Calculated properties

MnFe₂CoNi (space group Fmm2, #42), [010] axis strained uniaxially by -1% by HSE12s => calculated Eg 0.00 eV
Cu₂MnSiS₃Se (space group Cm, #8) by WC => largest atomic spin magnetic moment 4.110 μB
SrLaCuS₃ (space group Cmcm, #63), [010] axis strained uniaxially by -0.8% by PET-OMAD-S (machine-learned potential) => strain energy 0.185 meV/atom, uniaxial stress (tension positive) -0.327 GPa
niobium tin carbide MAX phase by GGA-PBEsol => calculated Eg 0.00 eV [experiment: band gap = 0 eV (a metal, no gap)]
Ba₂ZnAsSb (space group Cmc2₁, #36), in the unit cell of Sr₂ZnAsSb by HSE => calculated lowest direct bandgap 1.100 eV
Ta₄W₅ (space group P-3m1, #164) by EAM (force field) => elastic tensor component C44 101.9 GPa, Poisson's ratio (Voigt–Reuss–Hill average) 0.307, polycrystalline longitudinal sound velocity 4.665 km/s, transverse sound velocity vt of the polycrystalline aggregate 2.460 km/s, Debye temperature from elastic constants 320.4 K
Hf₂W₇ (space group P-3m1, #164) by BLYP => DOS near EF (about ±0.2 eV) 0.639 states/eV per atom
Ag₇Mg (space group Fmmm, #69) by LDA => DOS near EF (about ±0.2 eV) 0.280 states/eV per atom
C₂H₈MgN₂O₄S₂ (space group P2₁/c, #14), pressure: 8 GPa by r2SCAN+D3(BJ) => volume per atom 9.0 Å³/atom [experiment: C2H8MgN2O4S2 (P21/c) at ambient pressure: volume = 12.83 Å³/atom (diffraction)]
MnNi₆Cd (space group P4/mmm, #123), in the unit cell of MnNi₆Zn by GGA-PBEsol => DOS near EF (about ±0.2 eV) 1.235 states/eV per atom, spin polarization ratio near the Fermi energy -3.92 %, largest atomic spin magnetic moment 2.787 μB, E_MCA (positive: easy axis, negative: easy plane) 0.028 meV/atom, magnetocrystalline anisotropy energy per unit volume (positive values favor an easy axis) 0.421 MJ/m³, orbital part of the moment on the most strongly magnetic element 0.018 μB
ZrTaCoSi₂ (space group I-4m2, #119) by PBEsol+SOC => DOS near EF (about ±0.2 eV) 0.724 states/eV per atom, largest atomic spin magnetic moment 1.049 μB, maximum absolute site-resolved orbital moment m_orb 0.049 μB
NbNO₂F₆ (space group C2/m, #12) by HSE06+D3(BJ) => calculated lowest direct bandgap 5.997 eV
WPdSi (space group Pnma, #62) by r²SCAN (remark: doubtful: it relaxed to a cell whose proportions differ from the given one's by over 8%) => volume per atom 14.5 Å³/atom
magnesium pyrovanadate (space group P-1, #2), +1.5% equibiaxial strain in (001) by GGA-PBEsol => volume per atom 12.3 Å³/atom [experiment: unstrained Mg2V2O7 (P-1): volume = 12.13 Å³/atom (diffraction)]
NbMo₂S₃Se₃ (space group P3m1, #156), [1-100] axis strained uniaxially by -0.5% by HSE06+D3(BJ) => calculated Eg 0.00 eV
Ta₇Mo (space group I4/mmm, #139), +0.5% equibiaxial strain in (001) by LDA => DOS near EF (about ±0.2 eV) 1.225 states/eV per atom
tetragonal TlSe (space group I4/mcm) by r²SCAN => volume per atom 29.4 Å³/atom [experiment: volume = 28.02 Å³/atom (diffraction)]
Mg₂PbCl₆ (space group P-31m, #162), +3% equibiaxial strain in (0001) by TM => orientationally averaged effective hole mass (harmonic average) 1.214 m_e, strain energy 8.160 meV/atom, mean in-plane normal stress in the tension-positive convention 1.795 GPa
Au₈Zn₂Tl (space group C2/m, #12) by PET-MAD-S 1.6 (machine-learned potential) (remark: doubtful: it relaxed to a cell whose proportions differ from the given one's by over 8%) => GH 17.43 GPa, E_VRH 49.33 GPa, Poisson's ratio (Voigt–Reuss–Hill average) 0.415, polycrystalline longitudinal sound velocity 2.760 km/s, transverse sound velocity vt of the polycrystalline aggregate 1.053 km/s, Debye temperature from elastic constants 134.8 K
ordered ScSbSe₁.₅Te₁.₅ (space group Imm2, #44) by r²SCAN => volume per atom 28.3 Å³/atom
MgAlGaHfO₆ (space group R3, #146) by HSE => volume per atom 10.1 Å³/atom
Cr₃MnSe₈ (space group R-3m, #166), -4.5% equibiaxial strain in (0001) by r2SCAN+rVV10 => volume per atom 20.3 Å³/atom
Ca2RhZnO6 (space group C2/m) by GGA-PBEsol => volume per atom 11.4 Å³/atom
Ba₂CrNbO₆ (space group Fm-3m, #225), [111] axis strained uniaxially by +1.6% by r2SCAN+rVV10 (remark: not the ground state) => largest atomic spin magnetic moment 2.761 μB
HfNbSnS₆ (space group Cm, #8) by PET-OMAD-S (machine-learned potential) (remark: doubtful: it includes the strain energy of another functional's geometry) => formation energy -0.99 eV atom⁻¹
AgPt (space group P4/mmm, #123) by GGA-PBEsol (remark: doubtful) => avg. Fermi velocity vF 5.258 10⁵ m/s
RbCdBiBr6 (space group P312), on the lattice of CsCdBiBr6 by HSE => mean NN distance 2.913 angstrom, mean bond length between the Rb site and its 6 nearest neighbours 3.652 angstrom
Y₂Fe₃Al (space group R-3m, #166) by r²SCAN => length of lattice vector a 5.299 angstrom, c-axis lattice parameter 12.94 angstrom, mass density 5.895 g/cm^3, mean NN distance 2.794 angstrom
KScTe₄ (space group P4/nbm, #125) by GGA-PBEsol => volume per atom 31.1 Å³/atom
Ir₇Ge₂Si₂ (space group P3m1, #156) by GGA-PBEsol => formation energy -0.14 eV atom⁻¹
C4H20B4F2N2O6 (space group P-1), at 3 GPa by r2SCAN+D3(BJ) => volume per atom 7.0 Å³/atom
β-trilithium phosphate (space group Pmn2₁, #31), [100] axis strained uniaxially by -1% by GW (G0W0 from PBEsol) => calculated lowest direct bandgap 9.054 eV [experiment: unstrained Li3PO4 (Pnma): optical gap = 8.16 eV (single crystal, 293 K, optical absorption edge at K = 100 cm-1)]